formula  space group  case  method  remark  result  observed
LaY3Se6  P21/m  at 600 K  r2SCAN+rVV10  -  κph ∥ a 1.1 W/m·K; κ_lat (b axis) 1.8 W/m·K; lattice thermal conductivity along the c axis 1.3 W/m·K  -
CuZn₂GaTe₄  I4̄2m  temp. 300 K  r2SCAN+rVV10  -  κph ∥ a 13 W/m·K; κ_lat (b axis) 13 W/m·K; lattice thermal conductivity along the c axis 13 W/m·K  -
KNdSiS₄  P2₁  temp. 300 K  r2SCAN+rVV10  -  κph 1.0 W/m·K; lattice thermal conductivity without isotope scattering 1.0 W/m·K; polycrystalline lattice thermal conductivity (100 nm grain size) 0.81 W/m·K; thermal diffusivity of the lattice 0.69 mm²/s; isochoric heat capacity Cv 1.47 MJ/(m³ K); heat-capacity-weighted phonon–phonon linewidth in per cent of frequency 2.9  -
arsenopyrite-type FeAsSe  -  temp. 600 K  r2SCAN  -  κph 12 W/m·K; lattice thermal conductivity without isotope scattering 12 W/m·K; polycrystalline lattice thermal conductivity (100 nm grain size) 8.4 W/m·K; thermal diffusivity of the lattice 4.7 mm²/s; isochoric heat capacity Cv 2.57 MJ/(m³ K); heat-capacity-weighted phonon–phonon linewidth in per cent of frequency 0.60  -
high-pressure uranium trioxide  -  temp. 300 K  r2SCAN  -  κph 3.5 W/m·K; lattice thermal conductivity without isotope scattering 3.5 W/m·K; polycrystalline lattice thermal conductivity (100 nm grain size) 2.7 W/m·K; thermal diffusivity of the lattice 1.4 mm²/s; isochoric heat capacity Cv 2.44 MJ/(m³ K); heat-capacity-weighted phonon–phonon linewidth in per cent of frequency 2.4  -
Na₄BiIn₃S₈  R3̄m  temp. 300 K  r2SCAN  -  κph 1.7 W/m·K; lattice thermal conductivity without isotope scattering 1.7 W/m·K; polycrystalline lattice thermal conductivity (100 nm grain size) 1.3 W/m·K; thermal diffusivity of the lattice 0.92 mm²/s; isochoric heat capacity Cv 1.79 MJ/(m³ K); heat-capacity-weighted phonon–phonon linewidth in per cent of frequency 4.6  -
ZnNiPtO4  Imma  at 600 K  r2SCAN+U  -  κph ∥ a 12 W/m·K; κ_lat (b axis) 21 W/m·K; lattice thermal conductivity along the c axis 14 W/m·K  -
VCoSi  F4̄3m  temp. 300 K  r2SCAN  -  κph 60 W/m·K; lattice thermal conductivity without isotope scattering 61 W/m·K; polycrystalline lattice thermal conductivity (100 nm grain size) 33 W/m·K; thermal diffusivity of the lattice 22 mm²/s; isochoric heat capacity Cv 2.69 MJ/(m³ K); heat-capacity-weighted phonon–phonon linewidth in per cent of frequency 0.25  -
Ba₂MnZrO₆  Fm3̄m  temp. 300 K  r2SCAN+U  -  κph 11 W/m·K; lattice thermal conductivity without isotope scattering 11 W/m·K; polycrystalline lattice thermal conductivity (100 nm grain size) 6.3 W/m·K; thermal diffusivity of the lattice 4.3 mm²/s; isochoric heat capacity Cv 2.54 MJ/(m³ K); heat-capacity-weighted phonon–phonon linewidth in per cent of frequency 1.5  -
HfP₂Se₆  R3  temp. 600 K  r2SCAN+rVV10  -  κph 1.3 W/m·K; lattice thermal conductivity without isotope scattering 1.3 W/m·K; polycrystalline lattice thermal conductivity (100 nm grain size) 0.95 W/m·K; thermal diffusivity of the lattice 0.84 mm²/s; isochoric heat capacity Cv 1.50 MJ/(m³ K); heat-capacity-weighted phonon–phonon linewidth in per cent of frequency 2.8  -
Sr₃AcMn₂O₈  Amm2  temp. 600 K  r2SCAN+U  metallic, and in good metals electrons carry most of the heat; the lattice part leaves out scattering by electrons, so may be too high  κph 2.5 W/m·K; lattice thermal conductivity without isotope scattering 2.5 W/m·K; polycrystalline lattice thermal conductivity (100 nm grain size) 2.1 W/m·K; thermal diffusivity of the lattice 0.84 mm²/s; isochoric heat capacity Cv 2.92 MJ/(m³ K); heat-capacity-weighted phonon–phonon linewidth in per cent of frequency 5.8  -
Cu₂ZnGeTe₄  I4̄2m  temp. 300 K  r2SCAN+rVV10  -  κph 11 W/m·K; lattice thermal conductivity without isotope scattering 11 W/m·K; polycrystalline lattice thermal conductivity (100 nm grain size) 4.7 W/m·K; thermal diffusivity of the lattice 7.2 mm²/s; isochoric heat capacity Cv 1.49 MJ/(m³ K); heat-capacity-weighted phonon–phonon linewidth in per cent of frequency 1.1  thermal conductivity = 3.8 W/(m K) (295 K, less the electrons' part, room-temperature lattice conductivity)
Y₄Te₂SeS₄  C2/m  temp. 300 K  r2SCAN+rVV10  -  κph ∥ a 3.1 W/m·K; κ_lat (b axis) 2.7 W/m·K; lattice thermal conductivity along the c axis 3.2 W/m·K  -
manganese gallium selenide  I4̄2m  temp. 600 K  r2SCAN  -  κph ∥ a 4.8 W/m·K; κ_lat (b axis) 4.8 W/m·K; lattice thermal conductivity along the c axis 2.8 W/m·K  -
RbTbCdTe₃  Cmcm  temp. 300 K  r2SCAN+rVV10  -  κph 0.99 W/m·K; lattice thermal conductivity without isotope scattering 0.99 W/m·K; polycrystalline lattice thermal conductivity (100 nm grain size) 0.80 W/m·K; thermal diffusivity of the lattice 0.85 mm²/s; isochoric heat capacity Cv 1.16 MJ/(m³ K); heat-capacity-weighted phonon–phonon linewidth in per cent of frequency 2.4  -
NaNbSeS  P6₃mc  temp. 600 K  r2SCAN  -  κph 4.8 W/m·K; lattice thermal conductivity without isotope scattering 4.9 W/m·K; polycrystalline lattice thermal conductivity (100 nm grain size) 3.7 W/m·K; thermal diffusivity of the lattice 2.3 mm²/s; isochoric heat capacity Cv 2.11 MJ/(m³ K); heat-capacity-weighted phonon–phonon linewidth in per cent of frequency 2.0  -
CuInMo2O8  C2/c  at 600 K  r2SCAN  -  κph 1.9 W/m·K; lattice thermal conductivity without isotope scattering 1.9 W/m·K; polycrystalline lattice thermal conductivity (100 nm grain size) 1.8 W/m·K; thermal diffusivity of the lattice 0.57 mm²/s; isochoric heat capacity Cv 3.34 MJ/(m³ K); heat-capacity-weighted phonon–phonon linewidth in per cent of frequency 6.1  -
BiMnWO₆  Cc  temp. 300 K  r2SCAN+U  -  κph 1.9 W/m·K; lattice thermal conductivity without isotope scattering 1.9 W/m·K; polycrystalline lattice thermal conductivity (100 nm grain size) 1.6 W/m·K; thermal diffusivity of the lattice 0.77 mm²/s; isochoric heat capacity Cv 2.46 MJ/(m³ K); heat-capacity-weighted phonon–phonon linewidth in per cent of frequency 3.5  -
MnPt₃O₈  R3̄m  temp. 600 K  r2SCAN+rVV10  -  κph ∥ a 53 W/m·K; κ_lat (b axis) 53 W/m·K; lattice thermal conductivity along the c axis 2.4 W/m·K  -
Ho₂HgO₄  C2/m  temp. 300 K  r2SCAN  -  κph ∥ a 5.7 W/m·K; κ_lat (b axis) 5.2 W/m·K; lattice thermal conductivity along the c axis 5.3 W/m·K  -
Tb₂O(SeO₃)₂  P4₂/ncm  temp. 300 K  r2SCAN  -  κph 2.9 W/m·K; lattice thermal conductivity without isotope scattering 2.9 W/m·K; polycrystalline lattice thermal conductivity (100 nm grain size) 2.2 W/m·K; thermal diffusivity of the lattice 1.2 mm²/s; isochoric heat capacity Cv 2.40 MJ/(m³ K); heat-capacity-weighted phonon–phonon linewidth in per cent of frequency 1.8  -
SrCaGaGeN  P2₁/m  temp. 300 K  r2SCAN  -  κph ∥ a 3.6 W/m·K; κ_lat (b axis) 4.9 W/m·K; lattice thermal conductivity along the c axis 2.5 W/m·K  -
MgPdF₆  R3̄  temp. 600 K  r2SCAN  -  κph 4.8 W/m·K; lattice thermal conductivity without isotope scattering 4.8 W/m·K; polycrystalline lattice thermal conductivity (100 nm grain size) 4.0 W/m·K; thermal diffusivity of the lattice 1.5 mm²/s; isochoric heat capacity Cv 3.24 MJ/(m³ K); heat-capacity-weighted phonon–phonon linewidth in per cent of frequency 4.3  -
Y₂CS  R3̄m  temp. 600 K  r2SCAN  -  κph ∥ a 6.1 W/m·K; κ_lat (b axis) 6.1 W/m·K; lattice thermal conductivity along the c axis 4.6 W/m·K  -